DFT results

Crystal; Space group; Case; Functional; Remark; Result; experiment
Hf5TiS6; P-62m; +1% (0001) biaxial strain; LDA; -; volume 16.2 Å³/atom; -
YTeBr; Pmmn; -1% (001) biaxial strain; evGW0@PBEsol; -; calculated band gap 2.38 eV; -
Cu2Al3; P-3m1; on the lattice of Pt2Al3; r²SCAN-L; -; density of states within about 0.2 eV of the Fermi level 0.318 states/eV per atom; -
SrMgO2; I41/amd; -; r2SCAN; -; "density 4.412 g/cm³; mean distance to the nearest neighbour 2.132 Å; lattice constant a 4.876 Å; lattice constant c 9.113 Å; mean distance from Mg to its 6 nearest neighbours 2.309 Å"; -
KMgBiCl6; P312; -; PBEsol+D3; -; formation energy -1.65 eV/atom; -
Ni5ZnSe; P4/mmm; -; HSE06; -; lowest optical phonon at the zone centre (negative if imaginary) 134.4 cm⁻¹; -
LaCu2P2; P-3m1; -; PET-MAD-S 1.6 (machine-learned potential); -; "elastic constant C44 30.85 GPa; Poisson's ratio (Hill average) 0.299; longitudinal speed of sound in a polycrystal 4.878 km/s; transverse speed of sound in a polycrystal 2.611 km/s; elastic Debye temperature 329.0 K"; -
Ag3PS4; Pmn21; -; HISS; without LO-TO splitting; highest zone-center phonon 577 cm-1; -
ordered In0.75Al0.25Sb; P-4m2; -; r2SCAN; -; "lowest optical phonon at the zone centre (negative if imaginary) 38.96 cm⁻¹; mean lattice thermal conductivity at 300 K 11.84 W/(m K); lattice thermal conductivity across the c axis at 300 K 12.89 W/(m K); lattice thermal conductivity along the c axis at 300 K 9.730 W/(m K); mean lattice thermal conductivity at 300 K with a single isotope of each element 11.91 W/(m K)"; -
NaLa2CsTe4; P2/m; -; AM05; without LO-TO splitting; highest zone-center phonon 147 cm-1; -
Be3MgSeTe3; R3m; -2.4% uniaxial strain along [0001]; r²SCAN+rVV10+SOC; -; volume 23.2 Å³/atom; -
KNa2PO3S; Cm; -; PBEsol; without LO-TO splitting; highest zone-center phonon 1028 cm-1; -
ordered CdBr2.5Cl0.5; C2; -; PBEsol; -; "longitudinal speed of sound in a polycrystal 1.232 km/s; transverse speed of sound in a polycrystal 0.695 km/s; elastic Debye temperature 69.80 K"; -
La4Ti3O12; R-3; +2.4% biaxial strain in (11-20), no Poisson relaxation; HISS; -; calculated band gap 5.27 eV; unstrained La4Ti3O12 (R-3): band gap 3.95 eV (powder, diffuse reflectance onset)
ordered Mg0.75Zn0.25Te; P-43m; +4.5% (111) biaxial strain; r2SCAN; -; calculated band gap 1.94 eV; -
Au4S4I3Br; P1; -; optB86b-vdW; doubtful: it includes the strain energy of another functional's geometry; energy of mixing from AuSBr and AuSI in the P-1 structure 0.129 meV/atom; -